- intermetallic Pt$_{2}$Al$_{3}$ (P$\bar{3}$m1, trigonal), 4 GPa: DFT (PBE) mean density of states in a window of roughly ±0.2 eV centred on E$_{F}$ 0.173 states/eV per atom, Drude ħω_p (rms average over x, y and z) 5.463 eV, basal-plane Drude plasma energy ħω_p 5.964 eV, unscreened plasma frequency along c 4.289 eV, ρ$_{0λ}$ averaged over transport directions 16.92 10⁻¹⁶ Ω m², in-plane ρ$_{0}$ × λ (⊥ c) 14.19 10⁻¹⁶ Ω m²
- GeO (germanium(II) oxide), 2D slab: DFT (PBEsol) m$_{e}$* 0.69 m_e
- rutile-type osmium dioxide: DFT (PBEsol) V/N 11 Å³ per atom [lab value: volume = 10.75 Å³/atom (diffraction)]
- Ge$_{2}$SeTe, 2D slab, under an in-plane biaxial strain of +1%: rev-vdW-DF2 hole effective mass (harmonic mean over directions) 0.157 m_e, strain energy E$_{s}$ 1.448 meV atom⁻¹, average in-plane stress (tensile positive) 1.139 N/m
- fluorite-type Al$_{2}$Cu, 20 GPa: DFT (PBEsol) lowest zone-center optical phonon frequency (negative if imaginary) 337.8 1/cm
- Mg2CdO3 (Immm), -1.5% biaxial strain in the (001) plane: DFT (PBEsol) m$_{e}$* 0.27 m_e
- HfZr2SiO8 (Pmm2): SevenNet-0+D3(BJ) (machine-learned potential) (remark: without LO-TO splitting) highest Γ-point phonon frequency 720 1/cm
- tantalum vanadium selenide (TaVSe$_{5}$) (Pm, monoclinic), +1% (001) biaxial strain: PBE+D3(BJ) (remark: doubtful: the gap is so narrow that the bands may be inverted) hole effective mass (harmonic mean over directions) 1.432 m_e
- InBN$_{2}$ (P3m1, trigonal), 6 GPa: revTPSS calculated minimum direct band gap 0.731 eV
- Mg$_{2}$TiSiO$_{6}$ (R3, rhombohedral): HSE06 hybrid DFT calculated minimum direct band gap 5.259 eV
- lead titanium tin oxide (Pb$_{2}$TiSnO$_{6}$) (Pmm2, orthorhombic), -1.5% (001) biaxial strain: DFT (PBEsol) unit cell dimension a 3.938 angstrom, b 7.816 angstrom, c lattice constant 4.253 angstrom, theoretical density 8.587 g/cm3, mean nearest-neighbour (NN) spacing 2.039 angstrom, smallest first-neighbour distance of titanium 1.768 angstrom
- Zr$_{2}$SSe$_{2}$Te, 2D slab, under an in-plane biaxial strain of -1%: DFT (PBEsol) strain energy E$_{s}$ 1.832 meV atom⁻¹, average in-plane stress (tensile positive) -0.690 N/m